Compound	Space group	Case	Functional	Result	observed
La8Ge5Sb	I-4	-	rev-vdW-DF2	density of states within about 0.4 eV of the Fermi level 0.630 states/eV per atom	-
Ag5Cu	Amm2	Li substituting for Cu, 1 in 6	vdW-DF3-opt2	density of states within about 0.4 eV of the Fermi level 0.280 states/eV per atom	-
Co2FeAl	Fm-3m	-	DFT (PBEsol)	density of states within about 0.4 eV of the Fermi level 0.452 states/eV per atom; spin polarisation near the Fermi level -4.19 %; largest spin moment on one atom 2.735 μB	CoFe0.5Al0.5 (Pm-3m): ordered moment 2.68 μB (film, 10 nm, for Fe, 300 K, XMCD sum rules)
Sr3PtAl2InSn2	Amm2	-	DFT (PBEsol)	density of states within about 0.4 eV of the Fermi level 0.445 states/eV per atom; energy of mixing from Sr3PtIn3Sn2 and Sr3PtAl3Sn2 in the P-62m structure 0.028 meV/atom	-
orthorhombic La₂CoPt₃Ge₄	C222, no. 21	gold incorporated on the platinum sublattice (AuPt) (4-fold site), 1/9 substitution	DFT (PBEsol)	density of states within about 0.4 eV of the Fermi level 0.555 states/eV per atom; spin polarisation near the Fermi level -7.75 %; net spin moment of the cell 3.989 μB; largest spin moment on one atom 1.169 μB	-
monoclinic Pd₅Cu₇	C2/m, no. 12	platinum incorporated on the palladium sublattice (PtPd) (next to 10 Cu and 2 Pd), doped with 20% platinum	DFT (PBEsol)	density of states within about 0.4 eV of the Fermi level 0.589 states/eV per atom	-
Fr2WF6	Fm-3m	-	MS2	density of states within about 0.4 eV of the Fermi level 0.935 states/eV per atom	-
tetragonal TbTi₂Ga₄	I4/mmm, no. 139	niobium incorporated on the titanium sublattice (NbTi), 1/8 substitution	v2-sregTM	density of states within about 0.4 eV of the Fermi level 1.020 states/eV per atom; spin polarisation near the Fermi level -28.25 %; net spin moment of the cell 24.26 μB; largest spin moment on one atom 5.872 μB	-